Simulation summary

Formula, Symmetry, Functional, Remark, Result, lab value
Al15Si3P11, #25, DFT (r2SCAN), -, energy width ΔE of the transparent range above the lowest plasmon resonance 1.06 eV; spectral width of the hyperbolic region 0.50 eV; CIELAB chroma 5; L* value 62; redness (a*) 1; color coordinate b* -5, -
KNaLiAs, #31, hybrid DFT (HSE06), -, "phonon thermal conductivity along a at room temperature from the BTE with HSE06 force constants 1.09 W/m·K; bb component of the lattice thermal conductivity tensor at room temperature (BTE with HSE06 force constants) 0.68 W/m·K; HSE06 κph(300 K) along the crystallographic c axis from the Peierls–Boltzmann equation 0.86 W/m·K; MFP below which phonons contribute 50% of κ_lat at room temperature (HSE06, BTE) 6.4 nm; average isotopically pure lattice thermal conductivity at room temperature (BTE, HSE06) 0.88 W/m·K; τ_4ph⁻¹/τ_tot⁻¹ for heat-carrying phonons at room temperature (HSE06, Boltzmann equation) 13.4 %", -
CaSc2O3, Immm, DFT (r2SCAN), -, B0 164 GPa, -
Zn3Te2S, #36, r2SCANh, -, computed minimum direct band gap 2.64 eV; computed band gap with SOC 2.45 eV; mass density 5.30 g cm⁻³; energy relative to competing phases 33 meV/atom, -
BiSbTe2Se, #160, r2SCAN+rVV10, -, modulus of rigidity 20 GPa; tensile modulus 50 GPa, -
LiAuSe, #129, r2SCAN with spin-orbit coupling, -, "signed inversion gap at the r2SCAN level (positive if normal, negative if inverted) -0.08 eV", -
L12 CrNi3, #221, "r2SCAN, quasi-harmonic to first order", -, "mean linear thermal expansion coefficient at room temperature from r2SCAN 11.5 10⁻⁶/K; mean αL (r²SCAN, 300–1000 K) 12.4 10⁻⁶/K; Grüneisen γ (300 K, r²SCAN) 1.81; r2SCAN thermal pressure coefficient at room temperature 6.43 MPa/K", -
In8Hf2O15, #15, DFT (r2SCAN), -, B0 163 GPa, -
GaSiAsSe, #186, r2SCAN+rVV10, -, E_form -0.38 eV atom⁻¹, -
SnO2, #131, r2SCAN+rVV10, -, computed band-gap energy 1.31 eV, "SnO2 (rutile, P42/mnm): band gap = 3.8 eV (powder, UV-vis-NIR diffuse reflectance)"
gamma-SeO2, -, DD-RSH-CAM with spin-orbit coupling, -, computed energy by which the lowest direct gap exceeds the band gap with the DD-RSH-CAM functional 0.11 eV, -
InGeTe, #166, hybrid DFT (HSE06), -, computed band-gap energy 0.00 eV, -
Mg6TiO8, #225, DFT (r2SCAN), -, B0 148 GPa, -
AgIn3Sb2Te2, #115, hybrid DFT (HSE06), -, computed band-gap energy 0.45 eV, -
Zr2Co2SnTe, #26, r2SCAN+rVV10, "without scattering by electrons or spins; metallic, and in good metals electrons carry most of the heat; the lattice part leaves out scattering by electrons, so may be too high", "aa component of the lattice thermal conductivity tensor at room temperature (BTE with r2SCAN force constants) 4.24 W/m·K; κ_lat,b (300 K, BTE, r2SCAN) 3.99 W/m·K; c-axis κ_lat at room temperature from first-principles Boltzmann transport (r²SCAN) 4.28 W/m·K; directionally averaged lattice thermal conductivity κl at room temperature for a monoisotopic composition (Peierls–Boltzmann equation, r2SCAN) 4.21 W/m·K; max. principal κL (300 K, BTE, r2SCAN) 4.28 W/m·K", -
BiHg2Te4, #164, r2SCAN+rVV10, -, E_form -0.06 eV atom⁻¹, -